Volume: theory against experiment

### Mg2Al4Si5O18 (Cccm)
| source | value | notes |
|---|---|---|
| r²SCAN | 13.42 Å³/atom | calculated |
| expt. | 13.37 Å³/atom | diffraction |

### Cs4Au6S5 (P31m)
| source | value | notes |
|---|---|---|
| PET-MAD-S 1.6 (machine-learned potential) | 33.16 Å³/atom | calculated |
| PET-OMat-S+D3(BJ) (machine-learned potential) | 32.18 Å³/atom | calculated |
| r2SCAN+rVV10 | 31.49 Å³/atom | calculated |
| PW91 | 34.6 Å³/atom | calculated |
| r²SCAN | 33.44 Å³/atom | calculated |
| GGA-PBE | 36.27 Å³/atom | calculated |
| GGA-PBEsol | 32.21 Å³/atom | calculated |
| PET-MAD-S 1.6+D3(BJ) (machine-learned potential) | 31.65 Å³/atom | calculated |
| expt. | 32.04 Å³/atom | diffraction |

### Ca3SiO4Cl2 (P21/c)
| source | value | notes |
|---|---|---|
| r²SCAN | 17.2 Å³/atom | calculated |
| expt. | 17.10 Å³/atom | diffraction |
| expt. | 17.48 Å³/atom | diffraction |
| expt. | 16.57 Å³/atom | 298 K, diffraction |

### EuI2 (Pnma)
| source | value | notes |
|---|---|---|
| r²SCAN | 42.33 Å³/atom | calculated |
| PET-OMat-S+D3(BJ) (machine-learned potential) | 39.81 Å³/atom | calculated |
| HSE | 43.4 Å³/atom | calculated |
| CHGNet 0.3.0 (machine-learned potential) | 43.57 Å³/atom | calculated |
| r2SCAN+rVV10 | 40.64 Å³/atom | calculated |
| GGA-PBEsol | 39.22 Å³/atom | calculated |
| expt. | 41.82 Å³/atom | 293 K, diffraction |

### Yb2Te5O13 (P-1)
| source | value | notes |
|---|---|---|
| r2SCAN+rVV10 | 14.75 Å³/atom | calculated |
| r²SCAN | 15.25 Å³/atom | calculated |
| r2SCAN+D4 | 14.9 Å³/atom | calculated |
| expt. | 15.00 Å³/atom | diffraction |

### sudburyite (PdSb) (P63/mmc)
| source | value | notes |
|---|---|---|
| GGA-PBEsol | 20.16 Å³/atom | calculated |
| MACE-MPA-0 (machine-learned potential) | 21.15 Å³/atom | calculated |
| GGA-PBE | 21.14 Å³/atom | calculated |
| LAK | 22.26 Å³/atom | calculated |
| rSCAN | 20.64 Å³/atom | calculated |
| SevenNet-0 (machine-learned potential) | 21.09 Å³/atom | calculated |
| LDA | 19.76 Å³/atom | calculated |
| r²SCAN | 20.63 Å³/atom | calculated |
| expt. | 20.10 Å³/atom | diffraction |

### Lu(OH)2Cl (P21/m)
| source | value | notes |
|---|---|---|
| GGA-PBE | 11.94 Å³/atom | calculated |
| LDA | 10.67 Å³/atom | calculated |
| rev-vdW-DF2 | 11.46 Å³/atom | calculated |
| PET-MAD-S 1.6 (machine-learned potential) | 11.36 Å³/atom | calculated |
| r2SCAN+rVV10 | 11.24 Å³/atom | calculated |
| GGA-PBEsol | 11.16 Å³/atom | calculated |
| r²SCAN | 11.49 Å³/atom | calculated |
| HSE | 11.73 Å³/atom | calculated |
| expt. | 11.46 Å³/atom | 140 K, diffraction |

### Ba2PbO4 (I4/mmm)
| source | value | notes |
|---|---|---|
| HSE06+D3 | 17.02 Å³/atom | calculated |
| expt. | 17.53 Å³/atom | diffraction |
| expt. | 17.44 Å³/atom | diffraction |